* ordered Ta<sub>0.5</sub>Nb<sub>0.5</sub>Se<sub>4</sub> (space group #89): DFT-PBE theoretical density 6.482 g/cc, nearest-neighbor distance averaged over all atoms 2.598 angstrom, a 5.988 angstrom, lattice constant c 6.471 angstrom, ⟨d⟩ from the Se site to its 5 NNs 2.807 angstrom
* NbTiAl<sub>10</sub> (space group #149): DFT-PBEsol theoretical density 3.543 g/cc, nearest-neighbor distance averaged over all atoms 2.794 angstrom, a 4.963 angstrom, lattice constant c 9.021 angstrom, ⟨d⟩ from the Ti site to its 12 NNs 2.829 angstrom
* Fe<sub>6</sub>AlBiN<sub>2</sub> (space group #225): DFT-PBE theoretical density 8.387 g/cc, nearest-neighbor distance averaged over all atoms 2.111 angstrom, a 7.799 angstrom, ⟨d⟩ from the Bi site to its 8 NNs 2.757 angstrom
* D019 Mg<sub>3</sub>Sn: DFT-PBEsol theoretical density 3.604 g/cc, nearest-neighbor distance averaged over all atoms 3.129 angstrom, a 6.277 angstrom, lattice constant c 5.174 angstrom, ⟨d⟩ from the Sn site to its 9 NNs 3.147 angstrom
* CoRuTa4 (space group P4/mmm): DFT-PBEsol theoretical density 13.67 g/cc, nearest-neighbor distance averaged over all atoms 2.576 angstrom, a 4.222 angstrom, lattice constant c 6.025 angstrom, ⟨d⟩ from the Ta site to its 9 NNs 2.804 angstrom
* Al<sub>3</sub>PSb<sub>2</sub> (space group #156): DFT-PBEsol theoretical density 3.774 g/cc, nearest-neighbor distance averaged over all atoms 2.513 angstrom, a 4.187 angstrom, lattice constant c 10.30 angstrom, ⟨d⟩ from the Al site to its 4 NNs 2.571 angstrom
* tricopper arsenide (space group #194): DFT-PBEsol theoretical density 8.181 g/cc, nearest-neighbor distance averaged over all atoms 2.393 angstrom, a 4.135 angstrom, lattice constant c 7.279 angstrom, average Cu-site bond length (first coordination sphere) 2.622 angstrom [expt.: Cu3As (hexagonal): density = 7.85 g/cm³]
* TaMo3 (space group Pmma): DFT-PBE theoretical density 11.92 g/cc, nearest-neighbor distance averaged over all atoms 2.751 angstrom, a 4.528 angstrom, cell length b 4.503 angstrom, lattice constant c 6.404 angstrom
* antiperovskite tetracobalt nitride: DFT-PBEsol theoretical density 8.389 g/cc, nearest-neighbor distance averaged over all atoms 1.987 angstrom, a 3.670 angstrom, average Co-site bond length (first coordination sphere) 2.342 angstrom [expt.: a = 3.738 Å]
* GeCO<sub>4</sub> (space group #125): DFT-PBE theoretical density 5.080 g/cc, nearest-neighbor distance averaged over all atoms 1.543 angstrom, a 4.959 angstrom, lattice constant c 3.952 angstrom, ⟨d⟩ from the Ge site to its 8 NNs 2.159 angstrom
* TiRu<sub>2</sub>Ir (space group #123): DFT-PBEsol theoretical density 13.03 g/cc, nearest-neighbor distance averaged over all atoms 2.685 angstrom, a 2.721 angstrom, lattice constant c 7.617 angstrom, ⟨d⟩ from the Ir site to its 8 NNs 2.673 angstrom
* TaTiSiGe (space group Pm): DFT-PBEsol theoretical density 8.933 g/cc, nearest-neighbor distance averaged over all atoms 2.522 angstrom, a 5.042 angstrom, cell length b 3.727 angstrom, lattice constant c 6.519 angstrom, cell angle beta (conventional cell) 90.38 deg
* Cu<sub>2</sub>PdH<sub>2</sub> (space group #139): DFT-PBEsol theoretical density 9.078 g/cc, nearest-neighbor distance averaged over all atoms 1.787 angstrom, a 2.824 angstrom, lattice constant c 10.80 angstrom, ⟨d⟩ from the Cu site to its 5 NNs 1.963 angstrom
* TaMo<sub>3</sub>SeTe<sub>7</sub> (space group #156): rev-vdW-DF2 theoretical density 7.965 g/cc, nearest-neighbor distance averaged over all atoms 2.720 angstrom, a 3.541 angstrom, lattice constant c 27.66 angstrom, ⟨d⟩ from the Ta site to its 6 NNs 2.781 angstrom
* nickel (space group #63): DFT-PBEsol theoretical density 8.936 g/cc, nearest-neighbor distance averaged over all atoms 2.367 angstrom, a 2.388 angstrom, cell length b 7.565 angstrom, lattice constant c 2.415 angstrom, shortest interatomic distance involving Ni 2.367 angstrom [expt.: Ni (cubic, Fm-3m): density = 8.9 g/cm³ (293 K)]
* ordered Zn<sub>0.5</sub>Hg<sub>0.5</sub>Se<sub>0.5</sub>Te<sub>0.5</sub> (space group #160): DFT-PBEsol theoretical density 6.904 g/cc, nearest-neighbor distance averaged over all atoms 2.608 angstrom, a 4.302 angstrom, lattice constant c 42.55 angstrom, ⟨d⟩ from the Zn site to its 4 NNs 2.606 angstrom
* bcc cobalt: DFT (LDA) theoretical density 9.594 g/cc, nearest-neighbor distance averaged over all atoms 2.366 angstrom, a 2.732 angstrom, ⟨d⟩ from the Co site to its 8 NNs 2.366 angstrom [expt.: a = 2.827 Å (bcc); Co (hexagonal, P63/mmc): density = 8.89 g/cm³ (293 K)]
* InAu<sub>3</sub>Se<sub>2</sub> (space group #47): DFT (LDA) theoretical density 10.17 g/cc, nearest-neighbor distance averaged over all atoms 2.599 angstrom, a 3.691 angstrom, cell length b 5.298 angstrom, lattice constant c 7.210 angstrom, average Au-site bond length (first coordination sphere) 2.593 angstrom
* zinc-blende CdTe (space group F-43m): DFT (r2SCAN) theoretical density 5.702 g/cc, nearest-neighbor distance averaged over all atoms 2.831 angstrom, a 6.539 angstrom, ⟨d⟩ from the Te site to its 4 NNs 2.831 angstrom [expt.: density = 5.84 g/cm³, a = 6.481 Å (zincblende, 298 K)]
* ε-bismuth oxide: PBE+D3(BJ) theoretical density 8.870 g/cc, nearest-neighbor distance averaged over all atoms 2.142 angstrom, a 4.848 angstrom, lattice constant c 5.641 angstrom, ⟨d⟩ from the Bi site to its 3 NNs 2.188 angstrom [expt.: a = 4.955, b = 12.73, c = 5.585 Å (293 K, diffraction, on the paper's own axes); Bi2O3 (P21/c): density = 9.33 g/cm³ (296.45 K)]
* NbSbI (space group #187): rev-vdW-DF2 theoretical density 7.423 g/cc, nearest-neighbor distance averaged over all atoms 2.856 angstrom, a 3.468 angstrom, lattice constant c 14.67 angstrom, ⟨d⟩ from the Sb site to its 4 NNs 3.027 angstrom
* Sr2ZrRuO6 (space group I4/m): DFT-PBEsol theoretical density 6.019 g/cc, nearest-neighbor distance averaged over all atoms 2.109 angstrom, a 5.628 angstrom, lattice constant c 8.075 angstrom, ⟨d⟩ from the Zr site to its 6 NNs 2.064 angstrom
* TaAl (space group #187): DFT-PBE theoretical density 9.983 g/cc, nearest-neighbor distance averaged over all atoms 2.871 angstrom, a 2.935 angstrom, lattice constant c 4.636 angstrom, shortest interatomic distance involving Al 2.871 angstrom
* alpha-Zr (space group P63/mmc): DFT-PBEsol theoretical density 6.742 g/cc, nearest-neighbor distance averaged over all atoms 3.151 angstrom, a 3.184 angstrom, lattice constant c 5.118 angstrom, ⟨d⟩ from the Zr site to its 12 NNs 3.168 angstrom [expt.: density = 6.5 g/cm³ (α), a = 3.23, c = 5.15 Å (cph)]